Formula  Space group  System  Theory  Remark  Result  measured
ordered Mg₀.₅Cd₀.₅O  R3m  under 2 GPa pressure  PBEsol0  -  theoretical lowest direct bandgap 2.800 eV  -
Cd₂ZnSTe₂  Imm2  -  GW (G₀W₀@HSE06)  -  theoretical lowest direct bandgap 1.688 eV  -
TiSe₂Cl₂  P1̄  -  HLE17  -  theoretical lowest direct bandgap 1.029 eV  -
InGaS₂Se  Cmc2₁  -2.25% [010] uniaxial strain, lateral dimensions fixed  HSE06+D3(BJ)  -  theoretical lowest direct bandgap 2.542 eV; energy relative to the unstrained structure 1.991 meV per atom; tension-positive uniaxial stress -1.347 GPa  -
RbHS  Cmcm  under 3 GPa pressure  M06-SX  -  theoretical lowest direct bandgap 4.599 eV  -
hexagonal ZnTe  P6₃mc  applied [11̄00]–[112̄0] shear of +1.12%  HSE06  -  theoretical lowest direct bandgap 2.164 eV; energy relative to the unstrained structure 0.575 meV per atom; shearing stress (τ) 0.266 GPa  ZnTe (P63mc): band gap = 2.3 eV (nanostructure, micro-photoluminescence of single nanowires at room temperature)
TiSi₂C₃  P3m1  ε_[0001] = -2%, uniaxial  PBEsol  -  theoretical lowest direct bandgap 1.315 eV  -
zinc blende AlP  -  (110) in-plane biaxial strain of -0.5%  WC  -  theoretical lowest direct bandgap 3.121 eV  unstrained AlP (zincblende, F-43m): smallest direct gap = 3.63 eV (4 K, optical)
LiSe  Cmce  -  PBEsol  -  theoretical lowest direct bandgap 0.972 eV  -
Pb₃SnO₆  R3̄  +2% [112̄0] uniaxial strain, lateral dimensions fixed  RS-DDH  -  theoretical lowest direct bandgap 2.362 eV  -
zinc blende GaSb  F4̄3m  (001) in-plane biaxial strain of +2%  HSE06  -  theoretical lowest direct bandgap 0.466 eV; energy relative to the unstrained structure 6.116 meV per atom; avg. in-plane stress (+ = tension) 1.747 GPa  unstrained GaSb (F-43m): band gap = 0.68 eV (300 K)
GaAlBAs₃  P3m1  (0001)-plane biaxial strain: +3%, cell clamped out of plane  SOGGA11  doubtful: the gap is so narrow that the bands may be crossed or inverted  theoretical lowest direct bandgap 0.082 eV  -